First-principles data

Task: estimate the DFT (PBEsol) result for Si2Ge3C (Imm2) (pressure: 5 GPa).
Answer: density of states within about 0.2 eV of the Fermi level 0.053 states/eV per atom

Q: What does hybrid DFT (HSE06) give for WPt2Cu (Pmmm)?
A: The transverse speed of sound in a polycrystal is 2.500 km/s and the elastic Debye temperature is 342.4 K.

Q: What does DFT (PBEsol) give for Cr4Pd (Fmmm)?
A: The volume is 12 Å³/atom.

Task: estimate the r²SCAN+rVV10 result for CsPbInCl6 (P312) (-2.4% strain along the [11-20] axis, no transverse cell relaxation).
Answer: calculated band gap 3.8 eV

Task: estimate the DFT (PBEsol) result for Nb2WZn (P4/mmm).
Answer: elastic Debye temperature 362.4 K

Task: estimate the DFT (PBEsol) result for Al2CTe (P-4m2) (remark: without LO-TO splitting).
Answer: highest zone-center phonon 654 cm-1

Q: What does DFT (PBEsol) give for CaRh3Ga2 (P6/mmm)?
A: The bulk modulus is 143 GPa.

Task: estimate the DFT (PBEsol) result for MgZrCuZn (F-43m) (remark: without LO-TO splitting).
Answer: highest zone-center phonon 269 cm-1

Q: What does DFT (r2SCAN) give for BaSr2S3 (Immm)?
A: The volume is 31 Å³/atom.

Task: estimate the DFT (LDA) result for Hf3Zr2TiSn2 (Fmmm).
Answer: density of states within about 0.4 eV of the Fermi level 1.155 states/eV per atom and energy of mixing from Zr5TiSn2 and Hf5TiSn2 in the I4/mmm structure 1.472 meV/atom

Q: What does hybrid DFT (HSE06) give for Mo2Al (P-3m1)?
A: The density of states within about 0.2 eV of the Fermi level is 0.379 states/eV per atom, the mean Fermi velocity is 7.314 10⁵ m/s, the shear modulus (Hill average) is 103.2 GPa, the Young's modulus (Hill average) is 268.5 GPa, the elastic constant C11 is 399.3 GPa and the elastic constant C12 is 178.6 GPa.

Q: What does DFT (PBEsol) give for Au5Ag (Cmmm) (-1% uniaxial deformation along [010]) (remark: without LO-TO splitting)?
A: The highest zone-center phonon is 158 cm-1.

Task: estimate the SOGGA result for fluorite-type CoSi2.
Answer: volume 12 Å³/atom
Experiment gives it a volume of 12.87 Å³/atom (diffraction).

Q: What does DFT (PBEsol) give for ScYIr4 (F-43m)?
A: The lowest optical phonon at the zone centre (negative if imaginary) is 24.12 cm⁻¹, the electron-phonon coupling constant λ is 0.428 and the electrons' mean free path at 300 K is 3.262 nm.

Task: estimate the PET-MAD-S 1.6 (machine-learned potential) result for Mg6SnS8 (Fm-3m).
Answer: shear modulus (Hill average) 46.23 GPa, Young's modulus (Hill average) 112.9 GPa, elastic constant C11 125.3 GPa, elastic constant C12 38.40 GPa, elastic constant C44 48.18 GPa and Poisson's ratio (Hill average) 0.221

Task: estimate the DFT (r2SCAN) result for NiAu (P4/nmm) (at 6 GPa).
Answer: volume 14 Å³/atom

Task: estimate the WC result for B19 MoRh (+2.4% strain along the [010] axis, no transverse cell relaxation).
Answer: calculated band gap 0.0 eV
When unstrained MoRh (phase not stated) is measured, the band gap is 0 eV (a metal, no gap).

Task: estimate the DFT (r2SCAN) result for Rh5Cu (P4/mmm) (pressure: 4 GPa).
Answer: volume 13 Å³/atom

Q: What does DFT (PBEsol) give for NaLaHfSnO6 (R3)?
A: The volume is 13 Å³/atom.

Q: What does r²SCAN+rVV10 give for GaAl3N3As (P3m1)?
A: The formation energy is -1.0 eV/atom.

Q: What does MS-B86bl give for SnHg2ZnTe4 (P-4m2)?
A: The volume is 36 Å³/atom.

Q: What does DFT (PBEsol) give for Lu2OSeF2 (R-3m) (+2% biaxial strain parallel to (11-20))?
A: The calculated smallest direct gap is 2.482 eV.

Q: What does PBE0+SOC give for β′-MoO3 ([010], [001] shear strain component = +6.75%)?
A: The calculated band gap is 3.6 eV.
As measured, unstrained MoO3 (α, orthorhombic) has a band gap of 3.0 eV (bulk, approximate value).

Q: What does DFT (LDA) give for Au4Cu3 (I4/mmm)?
A: The density of states within about 0.2 eV of the Fermi level is 0.299 states/eV per atom.